compound & symmetry & system & functional & result & experimental value \\
\hline
NbZr$_{3}$Si$_{4}$ & Pmmm & - & GGA-PBE & electronic density of states near the Fermi level (within about 0.2 eV) 0.522 states/eV per atom & - \\
InScZnO4 & R3m & at 4 GPa & LDA & directionally averaged hole effective mass (harmonic mean) 1.842 m0 & - \\
SrSm3Ni2O8 & Amm2 & - & PBE+U & volume 12.7 Å^3/atom & - \\
Sc3P2 & P4/m & -1% biaxial strain in the (001) plane & LDA & computed band-gap energy 0.00 eV & - \\
Cd$_{2}$HgSTe$_{2}$ & Imm2 & uniaxial [001] strain of -1.6% & HSE06 & computed band-gap energy 0.71 eV & - \\
antifluorite rubidium sulfide & - & - & GGA-PBE & computed minimum vertical band gap 2.506 eV & - \\
K$_{2}$SnTe$_{3}$ & Cmce & biaxially strained by -0.75% in the (010) plane & GGA-PBE & computed band-gap energy 0.99 eV & - \\
FeMn$_{3}$PtNi$_{3}$ & P$\bar{4}$m2 & - & GGA-PBEsol & ρ 10.29 g/cm3; average nearest-neighbor distance 2.515 Å; a-axis lattice constant 3.600 Å; c-axis lattice parameter 7.369 Å; mean bond length between the Mn site and its 12 nearest neighbours 2.582 Å & - \\
ScBiO$_{3}$ & I4/mcm & - & GGA-PBEsol & electronic density of states near the Fermi level (within about 0.2 eV) 0.543 states/eV per atom & - \\
SrCu$_{2}$S$_{2}$ & I4/mmm & - & PET-OMat-S (machine-learned potential) & Hill shear modulus 27.21 GPa; VRH-averaged elastic modulus E 72.78 GPa; elastic stiffness c11 144.1 GPa; elastic stiffness c12 33.23 GPa; elastic stiffness c13 47.50 GPa; elastic stiffness c33 126.4 GPa & - \\
h-BN & P63/mmc & +1.2% biaxial strain in the (0001) plane & r2SCAN+rVV10 & volume 9.1 Å^3/atom & unstrained BN (P63/mmc): volume = 9.04 Å³/atom (diffraction) \\
PdNiGeSi & Pm & - & GGA-PBE & formation energy from the elements -0.39 eV per atom & - \\